First-principles data

formula  symmetry  case  method  result  measured
hexagonal CdZn2O3  P63mc  -  DFT (PBEsol)  modulus of rigidity (Hill average) 28.61 GPa; polycrystalline Young's modulus (Hill) 79.75 GPa; second-order elastic constant C11 160.5 GPa; second-order elastic constant C12 100.1 GPa; second-order elastic constant C13 101.4 GPa; second-order elastic constant C33 210.8 GPa  -
trigonal TiSnS4  P-3m1  +2.4% biaxial strain in the (0001) plane  PBE+D3(BJ)  atomic volume 21.0 Å³ per atom  -
ZnNi2O4  Imma  -2.25% uniaxial strain along [100]  DFT (PBEsol)  lattice constant a 5.588 Å; lattice parameter b 5.758 Å; c 8.408 Å; calculated density 6.059 g/cc; mean NN distance 1.916 Å; minimum first-shell coordination distance d_min of O 1.907 Å  -
α-germanium(II) telluride  R3m  -  RPBE  atomic volume 29.4 Å³ per atom  GeTe (Fm-3m): volume 26.81 Å³/atom (diffraction)
orthorhombic TaPtAl2  Pmc21  -  DFT (PBEsol)  electronic DOS in a window of about ±0.2 eV centered on the Fermi energy 0.501 states/eV per atom  -
rhombohedral Pd3Ni4  R-3m  spins ferromagnetic  r2SCAN meta-GGA  electronic DOS in a window of about ±0.4 eV centered on the Fermi energy 1.022 states/eV per atom; near-E_F spin polarization -54.44 %; maximum site-projected spin moment 1.016 Bohr magnetons  -
monoclinic Li4Cl3Br  C2/m  +1.2% biaxial strain in the (010) plane  DFT (PBEsol)  elastic strain energy 0.884 meV per atom; average in-plane stress (σ_xx + σ_yy)/2 (tensile > 0) 0.815 GPa  -
L12 Pd3Fe  Pm-3m  -  DFT (PBEsol)  total magnetic moment per atom 1.09 μB/atom  saturation moment per atom 1 μB (Cu3Au type, approximate value)
tetragonal Li2TaNbO6  P4/m  -  MACE-MPA-0 (machine-learned potential)  second-order elastic constant C44 65.65 GPa  -
monoclinic In2AlP2As  Cm  -  DFT (PBEsol)  CBM effective mass 0.08 m0  -
rhombohedral ScInN2  R-3m  -1.5% uniaxial strain along [0001]  PET-MAD-S 1.6 (machine-learned potential)  atomic volume 11.8 Å³ per atom  -
Zn2InAlO5  P63/mmc  -1% biaxial strain in the (0001) plane  r2SCAN meta-GGA  atomic volume 11.2 Å³ per atom  -
trigonal Al3B5N8  P3m1  -  PBE+D3(BJ)  lattice constant a 2.626 Å; c 26.60 Å; calculated density 2.583 g/cc; mean NN distance 1.632 Å  -
rhombohedral Cd6P3As  R-3m  -  PET-OMAD-S (machine-learned potential)  atomic volume 23.7 Å³ per atom  -
orthorhombic LiMnSnO4  Pmc21  spins ferromagnetic  DFT (PBEsol)  maximum site-projected spin moment 3.623 Bohr magnetons  -
monoclinic SnGeS2  Pm  -  DFT-LDA  bulk modulus K 47 GPa  -